Simulation summary

Hf₈NiZn₇F₄₈ (#148) by PBE0 -> calculated energy band gap 7.52 eV
CuCsO₂ (#63) by HSE06 hybrid DFT -> calculated energy band gap 3.07 eV
ZnNi₁₅Ge₄ (#123) by r2SCAN meta-GGA -> calculated energy band gap 0.00 eV
SnRh₃B (#127) by r2SCAN meta-GGA -> calculated energy band gap 0.00 eV
MoTi₅Mg₄O₁₆ (#1) by r2SCAN meta-GGA -> calculated energy band gap 0.98 eV
MnHg₄Te₄Se (#82) by HSE06 hybrid DFT -> calculated energy band gap 0.63 eV
VLu₇Gd₈O₂₄ (#2) by r2SCAN meta-GGA -> calculated energy band gap 0.96 eV
TaMn₂Se₆ (#148) by HSE06 hybrid DFT -> calculated energy band gap 0.00 eV
OsHf₄Sr₂₃O₃₂ (#65) by r2SCAN meta-GGA -> calculated energy band gap 1.87 eV
GeSb₄Te₄ (#164) by r²SCAN+rVV10 -> calculated energy band gap 0.00 eV
clinopyroxene magnesium metagermanate (#15) by HSE06 hybrid DFT -> calculated energy band gap 4.59 eV; vs measured: MgGeO3 (Pbca): optical gap = 5.68 eV (polycrystal, 295 K, diffuse reflectance)
Re₃W₂Ti₃ (#71) by r2SCAN meta-GGA -> calculated energy band gap 0.00 eV
Ca₃CoC₃N₃ (#176) by HSE06 hybrid DFT -> calculated energy band gap 1.67 eV
SnCa₂GeSi₂O₁₀ (#2) by HSE06 hybrid DFT -> calculated energy band gap 5.53 eV
Sn₃HgSbP (#11) by HSE06 hybrid DFT -> calculated energy band gap 0.00 eV
olivine cadmium orthogermanate by r2SCAN meta-GGA -> calculated energy band gap 1.75 eV; vs measured: band gap = 3.15 eV (powder, photoelectrolysis spectra)
SnCuNd₃S₇ (#173) by HSE06 hybrid DFT (remark: 4f levels left out) -> calculated energy band gap 2.82 eV
NbBa₂F₈ (#8) by HSE06 hybrid DFT -> calculated energy band gap 2.31 eV
GaCdAgTe₃ (#122) by HSE06+D3 -> calculated energy band gap 1.33 eV
scheelite-type CaMoO4 (I41/a) by DD-r²SCANH with spin-orbit coupling -> calculated energy band gap 6.08 eV; vs measured: band gap = 4.76 eV (single crystal, optical absorption edge)
BaNd2S4 (I-42d) by GW (G₀W₀@r²SCAN) (remark: 4f levels left out) -> calculated energy band gap 3.28 eV
HfSi26C27 (F-43m) by r²SCANh -> calculated energy band gap 2.33 eV
Bi₂FeGd₆ (#189) by r2SCAN meta-GGA -> calculated energy band gap 0.00 eV
HfCaSi₂O₇ (#5) by HSE06 hybrid DFT -> calculated energy band gap 6.93 eV